Simulation summary

Rb₆GaAlO₆ (Cm), ε_biax = -1.2% in the (001) plane by HSE06@PBE => calculated Eg (direct) 4.039 eV
Ca₂AlAsO₆ (Fm3̄m), under 6 GPa pressure by r²SCAN (remark: doubtful) => orientationally averaged effective hole mass (harmonic average) 0.930 m_e
Zn₃PSb (Pmm2), ε_biax = +2.4% in the (001) plane by PBEsol => density of states within about 0.2 eV of the Fermi energy 0.187 states/eV per atom, ⟨σ∥⟩ (tension positive) 2.053 GPa
Al₂PAs (P3m1), ε_biax = +1.5% in the (0001) plane by PBEsol+D4 => one-third of the trace of the high-frequency dielectric tensor 8.993, direction-averaged n(0) 2.999, birefringence Δn (ne − no) -0.030
calcite-type FeBO3 (R-3c) by PBEsol (remark: not the ground state) => magnetic moment per atom 0.92 μ_B/atom
AsPSeTe2 (R3m) by r²SCAN+rVV10 => electron effective mass m* 0.11 m_e
SnGa₂O₄ (Ama2), strained +4.5% in shear between [001] and [100] by PET-OMat-S+D3(BJ) (machine-learned potential) => strain energy per atom 3.322 meV/atom, σ_shear 1.562 GPa
body-centered cubic Mo, under 6 GPa pressure by PBEsol => unit-cell parameter a 3.109 Å, ρ 10.60 g cm⁻³, ⟨dNN⟩ 2.693 Å, distance from molybdenum to the closest atom in its first coordination shell 2.693 Å, distance from molybdenum to the furthest atom in its first coordination sphere 2.693 Å, change in cell volume -2.030 % [measured: Mo (bcc, Im-3m) at ambient pressure: a = 3.147 Å (high-purity compact metal), density = 10.2 g/cm³ (298 K)]
LiCo₂GaO₄ (C2/m), under 16 GPa pressure by PBEsol => distance from gallium to the furthest atom in its first coordination sphere 2.000 Å, change in cell volume -14.78 %
Mo₄Cr₂CN (P3̄m1), lattice fixed to that of Ti₄Cr₂CN by PBE (remark: doubtful) => ⟨dNN⟩ 2.268 Å, mean bond length between the Mo site and its 3 nearest neighbours 2.116 Å
PtPdNi₂Si₄ (Pm) by vdW-DF2 => E_f -0.28 eV atom⁻¹
Zn₃HgS₂Se₂ (Cm) by LDA => orientationally averaged effective hole mass (harmonic average) 0.206 m_e
HfSnP₂I₂ (Pm), ε_biax = -2% in the (100) plane by PBE+D3(BJ) => unit-cell parameter a 6.194 Å, lattice parameter b 3.797 Å, length of lattice vector c 6.884 Å, ρ 6.290 g cm⁻³, ⟨dNN⟩ 2.668 Å, distance from phosphorus to the closest atom in its first coordination shell 2.535 Å
Zr₅CN₄ (R3̄m), ε_biax = +1.6% in the (101̄0) plane by PET-OMat-S (machine-learned potential) => cell volume per atom 12.6 Å³/atom
V3Ti2Ge3 (P63/mcm) by PBEsol => E_f -0.43 eV atom⁻¹
zinc-blende BP (F-43m) by SevenNet-0 (machine-learned potential) => cell volume per atom 11.6 Å³/atom [measured: volume = 11.77 Å³/atom (diffraction)]
Sr₂HfTiO₆ (Amm2) by PBEsol => electron effective mass m* 2.22 m_e
LuYO3 (P3m1) by r²SCAN => E_f -3.94 eV atom⁻¹
HfSSe, 2D form, in-plane εxx = εyy = +1.6% by PBEsol (remark: without LO-TO splitting) => highest optical phonon frequency at Γ 299 cm⁻¹
LiAsWO₆ (Imma) by r²SCAN => ρ 5.060 g cm⁻³, ⟨dNN⟩ 1.902 Å, unit-cell parameter a 6.748 Å, lattice parameter b 7.193 Å, length of lattice vector c 9.781 Å, mean bond length between the As site and its 6 nearest neighbours 1.818 Å
Ge₂SSe (P4/nmm) by PBEsol => ρ 5.242 g cm⁻³, ⟨dNN⟩ 2.671 Å, unit-cell parameter a 3.862 Å, length of lattice vector c 10.89 Å, mean bond length between the Ge site and its 6 nearest neighbours 2.728 Å
In3GaSe3S (P3m1), -1.5% biaxial strain in the (0001) plane by PET-MAD-S 1.6+D3(BJ) (machine-learned potential) (remark: without LO-TO splitting) => highest optical phonon frequency at Γ 297 cm⁻¹
WMoS2Se2 (P-6m2), +1% biaxial strain in the (0001) plane, other dimensions held by PET-OMAD-S+D3(BJ) (machine-learned potential) => strain energy per atom 3.068 meV/atom, ⟨σ∥⟩ (tension positive) 2.744 GPa
WS₃ (Pm3̄m) by AM05 => cell volume per atom 24.9 Å³/atom
BaPbO3 (Imma), +0.8% biaxial strain in the (001) plane by PET-OMat-S (machine-learned potential) => strain energy per atom 1.086 meV/atom, ⟨σ∥⟩ (tension positive) 1.314 GPa
CsCl-type CoSi, under 1.5 GPa pressure by r²SCAN => density of states within about 0.2 eV of the Fermi energy 0.414 states/eV per atom, average vF 3.153 10⁵ m/s, electron spin polarization in an energy window around EF -54.97 %, largest single-site spin moment (m_max) 0.915 μB
MgHg (R3̄m) by PBE => E_f -0.17 eV atom⁻¹ [measured: MgHg (Pm-3m): formation enthalpy = -56.3 kJ/mol (298 K, Knudsen effusion mass spectrometry)]
Al₂ScInN₄ (P2/m), uniaxially strained by +1.6% along [001] by GW (G₀W₀@PBEsol) => calculated Eg (direct) 3.156 eV
SnCdS₂ (R3̄m) by HSE06@PBE => calculated VBM–CBM gap 0.69 eV
Ru₃RhCo₂Al₆ (Cmmm), (001)-plane biaxial strain: +1.6%, cell clamped out of plane by PBEsol => density of states within about 0.4 eV of the Fermi energy 0.666 states/eV per atom, strain energy per atom 9.331 meV/atom, ⟨σ∥⟩ (tension positive) 7.201 GPa
Mg₂Ni₃Ga (R3̄m) by SevenNet-l3i5 (machine-learned potential) => bulk modulus K 114 GPa
RuRhCo₂Al₄ (Pmm2), uniaxially strained by +0.8% along [010] by PBEsol => cell volume per atom 12.3 Å³/atom